orthorhombic bismuth nickelate (Pnma, orthorhombic) by PET-OMat-S (machine-learned potential) (remark: without LO-TO splitting) => highest zone-center phonon 500 cm-1
beta-USi2 (P6/mmm), +1% biaxial strain in the (10-10) plane by r2SCAN (remark: without LO-TO splitting) => highest zone-center phonon 467 cm-1
monoclinic Ca5In (C2/m, monoclinic) by PBEsol (remark: without LO-TO splitting) => highest zone-center phonon 169 cm-1
monoclinic C7H10O5 (P21, monoclinic), P = 2 GPa by PET-MAD-S 1.6+D3(BJ) (machine-learned potential) (remark: without LO-TO splitting) => highest zone-center phonon 3299 cm-1
trigonal ZnGeIn2O5 (P3m1, trigonal) by rev-vdW-DF2 (remark: without LO-TO splitting) => highest zone-center phonon 492 cm-1
AuBe5-type UNi5, biaxially strained by +1% in the (001) plane by MACE-MPA-0 (machine-learned potential) (remark: without LO-TO splitting) => highest zone-center phonon 329 cm-1
cubic FeIr2Ge (Fm-3m, cubic) by SevenNet-0 (machine-learned potential) (remark: without LO-TO splitting) => highest zone-center phonon 196 cm-1
rhombohedral MnFeF6 (R-3, rhombohedral) by r2SCAN (remark: not the ground state; without LO-TO splitting) => highest zone-center phonon 591 cm-1
Ag2CdGeS3Se (Cm) by PET-OMat-S (machine-learned potential) (remark: without LO-TO splitting) => highest zone-center phonon 338 cm-1
NbMo8 (I4/mmm) by PET-OMat-S (machine-learned potential) (remark: without LO-TO splitting) => highest zone-center phonon 258 cm-1
hexagonal PtAu4In (P-6m2, hexagonal) by MACE-MPA-0 (machine-learned potential) (remark: without LO-TO splitting) => highest zone-center phonon 151 cm-1
tetragonal Hf8Cr (I4/mmm, tetragonal) by PET-OMat-S (machine-learned potential) (remark: without LO-TO splitting) => highest zone-center phonon 180 cm-1
monoclinic KH2PO3Se (Cm, monoclinic) by PBEsol (remark: without LO-TO splitting) => highest zone-center phonon 2299 cm-1
monoclinic Cd2Hg2S3Se (Pm, monoclinic) by PET-MAD-S 1.6 (machine-learned potential) (remark: without LO-TO splitting) => highest zone-center phonon 278 cm-1
AlB4NP4 (R3m) by MACE-MPA-0 (machine-learned potential) (remark: without LO-TO splitting) => highest zone-center phonon 796 cm-1
triclinic C9H11NO3 (P1, triclinic) by r2SCAN+D3(BJ) (remark: without LO-TO splitting) => highest zone-center phonon 3408 cm-1
tetragonal ZrAu4 (I4/m, tetragonal) by PET-OMAD-S (machine-learned potential) (remark: without LO-TO splitting) => highest zone-center phonon 176 cm-1
monoclinic In2BAl5N8 (Cm, monoclinic) by PBEsol (remark: without LO-TO splitting) => highest zone-center phonon 854 cm-1
PtSc2SnO6 (R3) by PBEsol (remark: without LO-TO splitting) => highest zone-center phonon 597 cm-1
cubic Ti6NiPt (Pm-3, cubic) by PET-OMat-S (machine-learned potential) (remark: without LO-TO splitting) => highest zone-center phonon 313 cm-1
tetragonal Pt3PdFe4 (P4mm, tetragonal) by PBEsol (remark: without LO-TO splitting) => highest zone-center phonon 284 cm-1
monoclinic C3H3IN2O3 (P21/m, monoclinic), P = 4.5 GPa by HSE06+D3(BJ) (remark: without LO-TO splitting) => highest zone-center phonon 3257 cm-1
tetragonal KHBr2 (I4/mcm, tetragonal) by PBEsol (remark: without LO-TO splitting) => highest zone-center phonon 998 cm-1
Ta5Mn4Ir (P4/mmm) by PBEsol (remark: without LO-TO splitting) => highest zone-center phonon 284 cm-1
rhombohedral CaZn2Ga (R-3m, rhombohedral) by PET-OMAD-S (machine-learned potential) (remark: without LO-TO splitting) => highest zone-center phonon 209 cm-1
trigonal Cd3Hg3Se5Te (P3m1, trigonal) by PBEsol (remark: without LO-TO splitting) => highest zone-center phonon 188 cm-1
tetragonal CaCoAgSi2 (I-4m2, tetragonal) by PBEsol (remark: without LO-TO splitting) => highest zone-center phonon 385 cm-1
tetragonal CuAl3P2S2 (P-4m2, tetragonal) by PBEsol (remark: without LO-TO splitting) => highest zone-center phonon 476 cm-1
tetragonal HfTiAg (I4mm, tetragonal) by r2SCAN (remark: without LO-TO splitting) => highest zone-center phonon 248 cm-1
Ba2YNbO6 (Fm-3m), +2.4% biaxial strain in the (001) plane, other dimensions held by PBEsol (remark: without LO-TO splitting) => highest zone-center phonon 759 cm-1 [observed: unstrained Ba2YNbO6 (Fm-3m): highest zone-centre phonon = 806 cm⁻¹ (powder, Raman)]
rhombohedral RbBrF2 (R-3m, rhombohedral) by vdW-DF-cx (remark: without LO-TO splitting) => highest zone-center phonon 441 cm-1
rhombohedral Cd2STe (R3m, rhombohedral) by PBEsol (remark: without LO-TO splitting) => highest zone-center phonon 258 cm-1